Computed values

According to HSE06@PBE, GeSiN2O [#4] (+1.5% biaxial strain parallel to (100)) has a calculated smallest direct gap of 4.950 eV.

According to r2SCAN, the indium gallium aluminum oxide InGaAl2O6 [#146] has a calculated smallest direct gap of 4.183 eV.

According to HSE06, AlBN2 [#187] has a calculated smallest direct gap of 3.741 eV.

At the RPBE level, the lutetium vanadium sulfide LuVS4 [#141] (-2% axial strain in the [110] direction) shows a calculated smallest direct gap of 0.677 eV.

At the TPSS level, Ge2STe [#8] (+2.4% axial strain in the [100] direction) shows a calculated smallest direct gap of 0.839 eV.

At the WC level, the strontium antimonide Sr3Sb4 [#43] shows a calculated smallest direct gap of 0.467 eV.

At the MS2 level, SnGeSi4O12 [#5] (-1.6% biaxial strain parallel to (001)) shows a calculated smallest direct gap of 4.153 eV.

According to revTPSS, α-calcium hydride (strained +6.75% in shear between [001] and [100]) has a calculated smallest direct gap of 4.127 eV.

At the HSE06@PBE level, the tantalum niobium oxide TaNbO5 [#31] (+3% biaxial strain parallel to (001)) shows a calculated smallest direct gap of 4.935 eV.

According to PBE0, SiGe [#187] (+1.6% biaxial strain parallel to (0001), zero out-of-plane strain) has a calculated smallest direct gap of 1.563 eV.

At the PW91 level, Ba2YNbO6 [Fm-3m] shows a calculated smallest direct gap of 3.010 eV. In the lab, Ba2YNbO6 (Fm-3m) shows a band gap of 3.8 eV (powder, diffuse reflectance).

At the B3PW91 level, In2GaAlSb4 [P-4m2] shows a calculated smallest direct gap of 1.062 eV.